{"formula": "Co3SeSi2S", "sg": "#160", "case": "neutral point defect Si_S, 28-atom cell, from the pure elements", "xc": "DFT-PBEsol", "formation energy [eV]": 0.82}
{"formula": "WZ aluminum arsenide", "xc": "DFT-PBEsol", "volume [Å³/atom]": 23.0, "measured": "AlAs (F-43m): volume = 22.67 Å³/atom (diffraction)"}
{"formula": "β-silicon nitride", "case": "point defect Ga_Si, 1 in 12", "xc": "DFT-PBEsol", "substitution energy [eV]": 3.56}
{"formula": "In2SeS", "sg": "#187", "case": "neutral point defect S_i, 32-atom cell", "xc": "revPBE", "calculated widest gap near the Fermi level [eV]": 0.625, "calculated gap between filled and empty levels [eV]": 0.625}
{"formula": "MoW2Ta2", "sg": "#107", "xc": "EAM (force field)", "lowest optical phonon at the zone centre (negative if imaginary) [cm⁻¹]": 94.01}
{"formula": "ZnCd5O6", "sg": "#12", "xc": "MACE-MPA-0 (machine-learned potential)", "formation energy [eV/atom]": -1.18}
{"formula": "HfZrC2", "sg": "P4/mmm", "xc": "revTPSS", "density of states within about 0.4 eV of the Fermi level [states/eV per atom]": 0.155}
{"formula": "W2S3Se", "sg": "#8", "case": "free-standing 2D crystal, 1 layer", "xc": "rev-vdW-DF2", "remark": "doubtful", "ionization energy [eV]": 5.35}
{"formula": "AuAg", "sg": "R-3m", "case": "(10-10) surface, 5.9 Å film", "xc": "DFT-PBEsol", "remark": "doubtful: it includes the strain energy of another functional's geometry", "surface energy [J/m2]": 1.46}
{"formula": "Zn5S3Se2", "sg": "Cm", "case": "neutral S vacancy (site 2 of 3), 30-atom cell", "xc": "DFT-PBEsol", "mean outward shift of the defect site's first shell of neighbours [Å]": -0.229, "largest shift of a host atom [Å]": 0.520}
{"formula": "Cu2NI", "sg": "#5", "case": "(100) surface plane, 4.7 Å film", "xc": "DFT-PBEsol", "electron affinity [eV]": 5.03}
{"formula": "O3-potassium chromium disulfide", "case": "(11-20) surface plane, 3.6 Å film", "xc": "MACE-MPA-0 (machine-learned potential)", "surface energy [J/m2]": 0.27}
{"formula": "WNbS2Se2", "case": "free-standing 2D crystal", "xc": "DFT-PBEsol", "density of states within about 0.4 eV of the Fermi level [states/eV per atom]": 0.479}
{"formula": "Li2Si", "sg": "#166", "case": "neutral point defect Va_Si, 24-atom cell, Si-rich", "xc": "DFT-PBEsol", "formation energy [eV]": 1.14}
{"formula": "β-cristobalite SiO2", "sg": "I-42d", "case": "(110) surface, 8.8 Å film", "xc": "DFT-PBEsol", "electron affinity [eV]": 4.47, "measured": "SiO2 (phase not stated): electron affinity = 0.9 eV"}
{"formula": "BeNaAs", "sg": "#194", "xc": "DFT-PBEsol", "lattice constant a [Å]": 3.815, "lattice constant c [Å]": 8.853, "measured": "a = 3.82, c = 8.948 Å (Ni2In type, X-ray diffraction)"}
{"formula": "rhombohedral aluminum carbide", "case": "(11-20) surface plane, 8.3 Å film", "xc": "HSE06+D3(BJ)", "electron affinity [eV]": 3.54}
{"formula": "ZnCdS2", "sg": "#156", "case": "neutral point defect Va_Cd (site 4 of 4), 48-atom cell, from the pure elements", "xc": "DFT (LDA)", "remark": "doubtful: it includes the strain energy of another functional's geometry", "formation energy [eV]": 4.23}
{"formula": "GaRbF4", "sg": "#119", "case": "(100) surface plane, 3.7 Å film", "xc": "HSE06@PBE", "calculated band gap [eV]": 6.79}
{"formula": "CuSe2O5", "sg": "P-1", "xc": "rev-vdW-DF2", "largest spin moment on one atom [μB]": 0.499, "measured": "CuSe2O5 (monoclinic, C2/c): ordered moment = 0.52 μB (single crystal, for Cu, 6 K, single-crystal neutron diffraction)"}
{"formula": "Zn3Si2GeP6", "sg": "#157", "xc": "SevenNet-l3i5 (machine-learned potential)", "formation energy [eV/atom]": -0.19}
{"formula": "Sc2YN3", "sg": "#47", "case": "point defect Pb_Y, 1 in 4", "xc": "revPBE", "remark": "doubtful: it includes the strain energy of another functional's geometry", "substitution energy [eV]": 6.22}
{"formula": "LiGaS2 (lithium thiogallate)", "sg": "#156", "case": "(11-20) surface plane, 11.4 Å film", "xc": "DFT-PBEsol", "electron affinity [eV]": 4.28}
{"formula": "Al5Cu4Au", "sg": "#8", "case": "(010) surface plane, 6.2 Å film", "xc": "DFT-r2SCAN", "surface energy [J/m2]": 1.33}